| crystal | symmetry | system | functional | remark | volume per atom [A^3/atom] | experiment |
|---|---|---|---|---|---|---|
| orthorhombic Si₂Ge₃C | No. 44 | (001) biaxial strain, ε = -0.5% | MS-B86bl | - | 17.9 | - |
| orthorhombic CaO₃ | No. 41 | - | SevenNet-l3i5 (machine-learned potential) | doubtful: it relaxed to a cell whose proportions differ from the given one's by over 8% | 13.0 | - |
| cubic ordered Zr₀.₂₅Ti₀.₇₅AgIn | No. 215 | - | DFT (PBEsol) | - | 20.8 | - |
| rhombohedral CaTlSeCl | No. 160 | - | r2SCAN+rVV10 | - | 29.3 | - |
| tetragonal V₃S₂ | No. 139 | - | rVV10 | - | 15.2 | - |
| cubic Pt₃Rh | No. 221 | - | DFT (PBEsol) | - | 14.6 | - |
| cubic Zr₂RhZn | No. 225 | - | DFT (r2SCAN) | - | 18.1 | - |
| rhombohedral ordered Ba₀.₂Sr₀.₈ | No. 166 | - | PET-OMAD-S (machine-learned potential) | - | 52.5 | - |
| tetragonal ScTiCo₄Al₂ | No. 123 | - | MACE-MPA-0 (machine-learned potential) | - | 12.8 | - |
| orthorhombic Mg₂SbAsO₆ | No. 63 | - | r2SCAN+D4 | - | 12.8 | - |
| LiTe2S | Cm | - | hybrid DFT (HSE06) | - | 26.2 | - |
| 2H beta-gallium selenide | - | initial space group P63/mmc | PET-OMAD-S+D3(BJ) (machine-learned potential) | - | 22.9 | volume 24.13 Å³/atom (diffraction) |
| triclinic ZnIn₃PTe₄ | No. 1 | - | DFT (r2SCAN) | - | 32.2 | - |
| orthorhombic Na₂BeS₂ | No. 72 | - | mBEEF | - | 18.1 | - |
| tetragonal HgPbS₂ | No. 115 | pressurized to 1.5 GPa | DFT (PBEsol) | - | 28.9 | - |
| rhombohedral NaLuPo₂ | No. 166 | - | DFT (PBEsol) | - | 32.1 | - |